DFT results

We ran r2SCAN+rVV10 on AlN (space group F-43m) and found that its shear modulus is 132 GPa and its elastic modulus (E) is 327 GPa. When AlN (P63mc) is measured, the shear modulus is 130 GPa (polycrystal, ultrasonic) and the Young's modulus is 310 GPa (ceramic, 99.8% pure). We ran DFT (r2SCAN) on rhombohedral Hg3Al2Se6 (space group R3) and found that its shear modulus is 15 GPa and its elastic modulus (E) is 39 GPa. When MnVO4 (space group Imma) is calculated with r2SCAN+U, the shear modulus is 72 GPa and the elastic modulus (E) is 182 GPa. We ran DFT (r2SCAN) on CaPt4Si2 (space group P42/mnm) and found that its shear modulus is 56.7 GPa and its elastic modulus (E) is 154 GPa. When C14 NbCo2 (space group P63/mmc) is calculated with DFT (r2SCAN), the shear modulus is 44 GPa and the elastic modulus (E) is 122 GPa. As measured, NbCo2 (Fd-3m) has a Young's modulus of 290 GPa (nanoindentation). When orthorhombic CuAsTe (space group Pbcn) is calculated with DFT (r2SCAN), the shear modulus is 21 GPa and the elastic modulus (E) is 56.7 GPa. When rhombohedral Hg3In2Se6 (space group R3) is calculated with r2SCAN+rVV10, the shear modulus is 13 GPa and the elastic modulus (E) is 34 GPa. We ran DFT (r2SCAN) on tetragonal Sc4Cu2O (space group I4/mmm) and found that its shear modulus is 26 GPa and its elastic modulus (E) is 72 GPa. When CaYAlO4 (space group I4mm) is calculated with DFT (r2SCAN), the shear modulus is 116 GPa and the elastic modulus (E) is 287 GPa. We ran r2SCAN+U on 1T-Li2NiO2 and found that its shear modulus is 83 GPa and its elastic modulus (E) is 206 GPa. When La4Ni3Ge (space group Pmm2) is calculated with DFT (r2SCAN), the shear modulus is 16 GPa and the elastic modulus (E) is 45 GPa. When rhombohedral AlSiTe3 (space group R-3) is calculated with DFT (r2SCAN), the shear modulus is 14 GPa and the elastic modulus (E) is 35 GPa. We ran r2SCAN+U on monoclinic molybdenum(III) metaphosphate (space group Cc) and found that its shear modulus is 36 GPa and its elastic modulus (E) is 88 GPa. We ran DFT (r2SCAN) on orthorhombic CaLaNi (space group Cmcm) and found that its shear modulus is 11 GPa and its elastic modulus (E) is 30 GPa. We ran DFT (r2SCAN) on Hf3Ni4As4 (space group Pm) and found that its shear modulus is 70 GPa and its elastic modulus (E) is 183 GPa. We ran r2SCAN+rVV10 on orthorhombic Ga2Se2S (space group Imm2) and found that its shear modulus is 24 GPa and its elastic modulus (E) is 60 GPa. We ran DFT (r2SCAN) on hexagonal ScAuSi (space group P-6m2) and found that its shear modulus is 74 GPa and its elastic modulus (E) is 185 GPa. We ran DFT (r2SCAN) on chalcopyrite copper gallium selenide (space group I-42d) and found that its shear modulus is 32 GPa and its elastic modulus (E) is 84 GPa. When c-zirconium(IV) nitride (space group I-43d) is calculated with DFT (r2SCAN), the shear modulus is 110 GPa and the elastic modulus (E) is 278 GPa. Experimentally, Zr3N4 (Pnma) has a Young's modulus of 171.5 GPa (film, mean of five paired hardness and modulus readings). When sulvanite-type copper vanadium telluride is calculated with r2SCAN+rVV10, the shear modulus is 22 GPa and the elastic modulus (E) is 56 GPa. We ran DFT (r2SCAN) on trigonal magnesium orthogermanate (space group P-3m1) and found that its shear modulus is 68 GPa and its elastic modulus (E) is 172 GPa. Experimentally, Mg2GeO4 (spinel, Fd-3m) has a shear modulus of 110 GPa (single crystal, 298 K). We ran r2SCAN+rVV10 on In5Se6 (space group C2/m) and found that its shear modulus is 26.4 GPa and its elastic modulus (E) is 68 GPa. We ran r2SCAN+rVV10 on tetragonal Li2MgH4 (space group P4122) and found that its shear modulus is 26 GPa and its elastic modulus (E) is 63 GPa. We ran DFT (r2SCAN) on cubic Ca2Ir6B (space group Fm-3m) and found that its shear modulus is 91 GPa and its elastic modulus (E) is 240 GPa.